formula; symmetry; case; theory; remark; net magnetic moment μ [μB per atom]; measured
Li1 Mn2 Na1 Se4; Pm, #6; -; GGA-PBE; -; 1.00; -
inverse Heusler Mn₂CoAl; -; biaxially strained by +2.4% in the (001) plane; GGA-PBE; doubtful; 0.50; unstrained Mn2CoAl (F-43m): saturation moment per atom = 0.5 μB (polycrystal, 5 K, SQUID magnetometry)
Ba3 Co2 O5; Immm, #71; -; PBE+U; -; 0.00; -
Co6 Cu1 Rh1 Ta4; Cm, #8; 3 GPa; r²SCAN; -; 0.70; -
Co1 Fe1; Cmmm, #65; [100] axis strained uniaxially by +4.5%; GGA-PBEsol; -; 2.17; unstrained Co1 Fe1 (CuZn type, Pm-3m): saturation moment per atom = 2.35 μB (0 K, ordered state)
Mn4 P1 Zr9; Cmcm, #63; -; GGA-PBE; -; 0.02; -
Co3 Pd1; Imm2, #44; [100] axis strained uniaxially by -2%; r²SCAN; -; 1.46; -
MnFe2Co; R-3m; +1% uniaxial strain along [11-20]; GGA-PBE; doubtful; 0.98; -
Fe1 Ru1; Pm3̄m, #221; -; RPBE; -; 0.00; -
As1 Fe1; P6₃/mmc, #194; at the lattice parameters of FeSb; LDA; -; 1.13; -
Cr1 Ge1 Te3; R3̄, #148; -; LDA; -; 0.60; saturation moment per atom = 0.6 μB (layered van der Waals honeycomb, single crystal, 2 K, isothermal magnetization)
N2 Se2 V1 W1; P4/mmm, #123; biaxially strained by -1.5% in the (001) plane; GGA-PBE; -; 0.16; -
Co1 Fe1 Mn2; Fm3̄m, #225; -; GGA-PBEsol; -; 1.74; -
As1 Co3 Mn3 P2; P6̄2m, #189; applied [11̄00]–[112̄0] shear of +4.5%; GGA-PBE; -; 1.02; -
Co5Pt2Cu; P3m1; +1% biaxial strain in the (0001) plane; GGA-PBEsol; -; 1.11; -
Cu2 Ni1 S8 Ti3; R3̄m, #166; biaxially strained by -1.6% in the (0001) plane; LDA; -; 0.00; -
Sb2RuFeO6; C2/m; at 5 GPa; GGA-PBEsol; doubtful; 0.42; -
cubic KCrF₃; -; 8 GPa; LDA; -; 0.80; -
Ca2 O6 Tl3 V1; Fddd, #70; -; PBE+U; -; 0.00; -
C2 Cr3 Mn3 Zn2; P4̄m2, #115; -; GGA-PBEsol; -; 1.09; -
Fe1 Mn1 Ni1 Pt1; Pmmm, #47; under biaxial strain of -2.4% in the (001) plane, other dimensions fixed; GGA-PBEsol; -; 0.00; -
F6 Mn3 Na1 O2; P2₁/c, #14; -; PBE+U; -; 1.00; -
Co6 Mo1 W1; P6̄m2, #187; -; AM05; -; 0.18; -
Br1 Ni2 P1; R3m, #160; -; GGA-PBE; -; 0.11; -